Simulation summary

Q: What does PET-OMat-S+D3(BJ) (machine-learned potential) give for VCoSi (F-43m, #216)?
A: The lowest zone-center optical phonon frequency (negative if imaginary) is 313.6 cm^-1.

Task: estimate the DFT-PBEsol result for CaPd5 (P6/mmm, #191) (-1.6% biaxial strain in the (0001) plane) (remark: without LO-TO splitting).
Answer: highest optical phonon frequency at Γ 306 cm^-1

Q: What does DFT (LDA) give for Cs2CdS2O6 (R-3m) (at 1.5 GPa)?
A: The theoretical smallest direct gap is 3.736 eV.

Q: What does DFT-PBEsol give for monoclinic sodium hydroxide?
A: The bulk modulus B is 27 GPa.

Task: estimate the DFT-PBE result for ordered Hg0.5Zn0.5SnO3 (R3, #146).
Answer: volume per atom 13 Å³ per atom

Task: estimate the DFT-PBEsol result for AlGa2N3 (Cmc21, #36) (+1.2% uniaxial strain along [010]).
Answer: a-axis lattice constant 9.436 Å, b-axis lattice constant 5.531 Å, c-axis length 5.116 Å, density 5.186 g/cm3, average nearest-neighbor distance 1.912 Å and min. N–1NN distance 1.891 Å

As measured, Cs2ZnBr4 (Pnma) has a volume of 38.24 Å³/atom (diffraction).
Task: estimate the DFT-PBE result for Cs2ZnBr4 (cesium tetrabromozincate) (Pnma, #62).
Answer: volume per atom 41 Å³ per atom

Q: What does DFT (r2SCAN) give for TiCo6Ge3Si3 (P-6m2, #187)?
A: The density is 7.492 g/cm3, the average nearest-neighbor distance is 2.358 Å, the a-axis lattice constant is 4.913 Å, the c-axis length is 7.461 Å and the average Ti-site bond length (20 nearest neighbors) is 2.937 Å.

Task: estimate the rVV10 result for LiOsCa2O6 (Fm-3m, #225).
Answer: volume per atom 11 Å³ per atom

Task: estimate the PW91 result for Sr2ScTaO6 (P4/mmm, #123).
Answer: orientationally averaged effective hole mass (harmonic average) 1.458 m_0

Task: estimate the DFT (LDA) result for CoNiO3 (R-3, #148) (-4.5% biaxial strain in the (0001) plane).
Answer: average DOS within approximately ±0.2 eV of the Fermi level 0.459 states/eV per atom, electron spin polarization in an energy window around EF 71.35 % and highest spin magnetic moment among all atomic sites 0.703 μ_B

Measurements on TlBiS2 (R-3m) find a melting point of 1013 K.
Task: estimate the DFT (r2SCAN) result for TlBiS2 (thallium bismuth sulfide) (R-3m, #166).
Answer: temperature of fusion (T_fus) 995.8 K

Measurements on Fe (Im-3m) find a shear modulus of 81.6 GPa (293 K). Measurements on Fe (α, Im-3m) find a Young's modulus of 210 GPa (293 K).
Q: What does DFT (LDA) give for hcp iron (P63/mmc, #194)?
A: The average DOS within approximately ±0.2 eV of the Fermi level is 1.161 states/eV per atom, the average vF is 3.897 10⁵ m/s, the G_VRH is 211.0 GPa and the VRH-averaged elastic modulus E is 527.0 GPa.

Task: estimate the DFT-PBE result for Na2MoCl3Br3 (R3m, #160).
Answer: volume per atom 31 Å³ per atom

Task: estimate the MACE-MPA-0 (machine-learned potential) result for Pb2HfSnO6 (P4mm) (P4mm order with 33% unlike pairs).
Answer: volume per atom 14 Å³ per atom

Task: estimate the hybrid DFT (HSE06) result for an isolated sheet of ordered W0.5Mo0.5Se2 (remark: doubtful: the k-points may have missed a band edge, or a crossing of bands).
Answer: theoretical band-gap energy 0.3 eV

Q: What does HSE06@PBE give for an isolated sheet of CdInAlS4?
A: The theoretical smallest direct gap is 1.916 eV.

Q: What does DFT-PBE give for WRuO4 (Cmmm, #65)?
A: The formation energy from the elements is -1.5 eV/atom.

Task: estimate the DFT (LDA) result for GeSn2ZnO4 (P4mm, #99) (remark: doubtful: it includes the strain energy of another functional's geometry).
Answer: formation energy from the elements -1.2 eV/atom

Q: What does DFT-PBEsol give for Mg2TiGeO6 (R3, #146) (-0.8% uniaxial strain along [0001])?
A: The orientationally averaged effective hole mass (harmonic average) is 1.602 m_0, the strain energy Es is 0.547 meV/atom and the uniaxial stress (tension positive) is -1.897 GPa.

Task: estimate the PW91 result for ordered Cd0.5Zn0.5S (P3m1, #156) (+1% uniaxial strain along [11-20]).
Answer: volume per atom 23 Å³ per atom

In the lab, CeO2 (Fm-3m) shows a volume of 13.18 Å³/atom (298 K, diffraction).
Task: estimate the DFT-PBE result for ceria (CeO2) (Fm-3m, #225).
Answer: volume per atom 14 Å³ per atom

Experimentally, AlF3 (R-3c) has a volume of 10.90 Å³/atom (diffraction).
Task: estimate the RPBE result for α-aluminum fluoride (R-3c, #167).
Answer: volume per atom 12 Å³ per atom

In the lab, Au2O3 (Fdd2) shows a volume of 12.95 Å³/atom (diffraction).
Task: estimate the PET-OMat-S (machine-learned potential) result for Au2O3 (gold(III) oxide) (Fdd2, #43).
Answer: volume per atom 14 Å³ per atom